Simulation summary

Formula & Space group & Case & Functional & Remark & Volume [Å³/atom] & expt. \\
\hline
C6H4BrNO3 & P2_1/c & P = 3 GPa & MACE-MPA-0+D3(BJ) (machine-learned potential) & - & 10.9 & C6H4BrNO3 (P21/c) at ambient pressure: volume = 12.58 Å³/atom (293 K, diffraction) \\
Sc2Mg3O6 & R3m & - & r²SCAN+rVV10 & - & 12.1 & - \\
tetragonal FeBiO3 & - & - & rev-vdW-DF2 & - & 13.1 & FeBiO3 (R3c): volume = 12.46 Å³/atom (298 K, diffraction) \\
Ga2La & P6/mmm & (11-20)-plane biaxial strain: -3.6% & DFT (r2SCAN) & - & 22.6 & unstrained Ga2La (P6/mmm): volume = 23.71 Å³/atom (diffraction) \\
In3NAs2 & Imm2 & - & MACE-MPA-0 (machine-learned potential) & - & 24.1 & - \\
ZnAl2SnN4 & I-42m & - & DFT (LDA) & - & 11.5 & - \\
PtBaGe & P2_13 & (001)-plane biaxial strain: -2% & PET-OMat-S (machine-learned potential) & - & 26.7 & unstrained PtBaGe (P213): volume = 25.59 Å³/atom (diffraction) \\
GaZnTiMg & Pmmm & - & PET-OMat-S (machine-learned potential) & - & 16.4 & - \\
Ga7P2N4Sb & R3m & - & DFT (PBEsol) & - & 15.7 & - \\
AgTiTe2 & Cm & - & DFT (PBEsol) & - & 24.6 & - \\
FeHfAs & P-62m & - & DFT (r2SCAN) & not the ground state; doubtful & 15.2 & - \\
C3H9ISn & P2_1/m & - & rVV10 & - & 13.2 & - \\
In5Au3Ni3Pd & P3m1 & - & PET-OMat-S (machine-learned potential) & - & 19.7 & - \\
TiMnCo4Si2 & P4/nmm & - & DFT (PBEsol) & - & 11.1 & - \\
W4TaZrNb2Si4 & Amm2 & - & MS-B86bl & - & 15.5 & - \\
Sc2GaSb & Cmcm & -2.4% uniaxial strain along [001] & DFT (r2SCAN) & - & 22.6 & - \\